Computed values

Within PBE, the Pt-Fe compound Pt<sub>3</sub>Fe in No. 221 (on the lattice of Ni3Fe) is found to have a near-Fermi-level density of states (DOS, window half-width ≈ 0.2 eV) of 1.071 states/eV per atom, a mean magnitude of the group velocity on the Fermi surface of 3.802 10⁵ m/s, a spin polarization ratio near the Fermi energy of -35.09 %, a polycrystalline shear modulus in the Voigt-Reuss-Hill approximation of 271.7 GPa, a VRH Young's modulus of 732.0 GPa and a C11 of 1020 GPa.
Within mBJ, the zinc tungsten oxide ZnWO<sub>4</sub> in No. 13 (+2% biaxial strain in the (100) plane) is found to have a theoretical E<sub>g</sub>^dir of 3.964 eV.
Within r2SCAN, the Li-Pt-Ga compound Li<sub>2</sub>PtGa in No. 216 (+3% biaxial strain in the (110) plane) is found to have a near-Fermi-level density of states (DOS, window half-width ≈ 0.2 eV) of 0.331 states/eV per atom and a mean magnitude of the group velocity on the Fermi surface of 8.818 10⁵ m/s.
the ruthenium cobalt nickel silicide RuCo<sub>2</sub>NiSi<sub>8</sub> in No. 10 was studied in PBE, where its volume per atom equals 13.5 A^3/atom.
CaPbCl4 in P4/nmm was studied in GLLB-SC, where its average electron effective mass equals 0.71 mₑ.
Within PBEsol, the calcium tantalum oxide Ca<sub>3</sub>TaO<sub>4</sub> in No. 221 (on the lattice of Ca3VO4) is found to have an average nearest-neighbor distance of 2.314 Å and an average Ta-site bond length (6 nearest neighbors) of 2.314 Å.
WMoS2Se2 in P-6m2 (-0.5% uniaxial strain along [1-100]) was studied in PET-OMat-S+D3(BJ) (machine-learned potential), where its volume per atom equals 18.6 A^3/atom.
the iridium cobalt nickel silicide IrCoNi<sub>2</sub>Si<sub>4</sub> in No. 6 (+3% biaxial strain in the (001) plane) was studied in MACE-MPA-0 (machine-learned potential), where its strain-induced change in total energy equals 17.70 meV/atom and its ⟨σ<sub>∥</sub>⟩ (tension positive) equals 7.114 GPa.
Within PBE, Si<sub>2</sub>CGe in No. 160 (+1.6% biaxial strain in the (0001) plane) (remark: doubtful) is found to have a strain-induced change in total energy of 2.299 meV/atom and a ⟨σ<sub>∥</sub>⟩ (tension positive) of 2.015 GPa.
omega-phase Ti was studied in PBEsol, where its a equals 4.516 Å, its unit cell dimension c equals 2.799 Å, its density equals 4.823 g/cc, its average nearest-neighbor distance equals 2.671 Å and its shortest Ti nearest-neighbor distance equals 2.607 Å. Measurements on Ti (P6/mmm) find a = 4.627, c = 2.83 Å (polycrystal, X-ray diffraction). Measurements on Ti (hexagonal, P63/mmc) find a density of 4.54 g/cm³.
the nickel oxide NiO<sub>2</sub> in No. 166 was studied in LDA, where its E<sub>form</sub> equals -0.93 eV per atom.
Within PBEsol, Al3PAs2 in Imm2 is found to have a lowest ω<sub>opt</sub>(Γ) (< 0 if imaginary) of 92.18 cm-1, a direction-averaged optical dielectric constant of 9.097 and a static refractive index n(0) averaged over directions of 3.016.
ordered Hf<sub>0.25</sub>Zr<sub>0.75</sub>SiO in No. 107 was studied in SCAN, where its near-Fermi-level density of states (DOS, window half-width ≈ 0.4 eV) equals 0.108 states/eV per atom.
Within PBEsol, GdB12 in Fm-3m (+1% uniaxial strain along [110]) is found to have a density of 4.533 g/cc, an average nearest-neighbor distance of 1.804 Å, a shortest B–X distance (X in the first shell) of 1.712 Å, a maximum first-shell bond length around boron of 1.796 Å and an avg. transverse strain ε<sub>T</sub> of -0.136 %. In the lab, unstrained GdB12 (cubic, Fm-3m) shows a density of 4.475 g/cm³.
Within r2SCAN, the lead lanthanum niobium oxide Pb<sub>2</sub>LaNbO<sub>6</sub> in No. 25 is found to have an a of 3.981 Å, a length of lattice vector b of 8.000 Å, a unit cell dimension c of 5.481 Å, a density of 7.061 g/cc and an average nearest-neighbor distance of 2.083 Å.
Within MACE-MPA-0 (machine-learned potential), spinel CuGa2O4 in Fd-3m is found to have a polycrystalline longitudinal sound velocity of 5.984 km s⁻¹, a polycrystalline transverse sound velocity of 2.906 km s⁻¹ and a θ<sub>D</sub> from the mean sound velocity of 441.0 K.